DFT results

crystal & symmetry & case & theory & remark & result & experiment \\
\hline
intermetallic CoAl$_{6}$ & - & film with its surfaces parallel to the (100) planes, about 9 Å thick ({310} on the underlying cubic axes), with Cu for the outermost Al & PBE & - & density of states within about 0.2 eV of the Fermi energy 0.389 states/eV per atom & - \\
Hg2SeTe & R3m & Zn substituting for Hg (next to 1 Se and 3 Te), 1 in 14 & r2SCAN+rVV10 & - & calculated highest occupied to lowest unoccupied eigenvalue gap 0.000 eV & - \\
CuAgIn2Se4 & I-4 & - & PBE & - & average volume per atom 27.1 A^3/atom & - \\
Tl$_{2}$ZnI$_{3}$Cl & P2$_{1}$ & - & PET-OMAD-S (machine-learned potential) & doubtful: the cell and its end members may not have kept one structure & ΔE$_{mix}$ vs. P21 Tl$_{2}$ZnI$_{4}$ and P21 Tl$_{2}$ZnCl$_{4}$ 3.562 meV/atom & - \\
HfSnO4 & P21/c & (001) surface, 10.7 Å film & PBE0@PBE & - & calculated band-gap energy 4.90 eV & - \\
CdZnSSe (11-20) & P3m1 & 6.2 Å film & PBE0@PBE & - & calculated band-gap energy 3.68 eV & Cd0.5Zn0.5S0.5Se0.5 (wurtzite, P63mc): band gap = 2.45 eV (film, 300 K, optical transmission) \\
Ga4SbAs2P & P-42m & - & GFN1-xTB (tight binding) & - & average volume per atom 24.8 A^3/atom & - \\
Ca4SiGe & P4/mmm & As substituting for Ge, 1 in 4 & PBEsol & - & substitution energy E$_{sub}$ -1.20 eV & - \\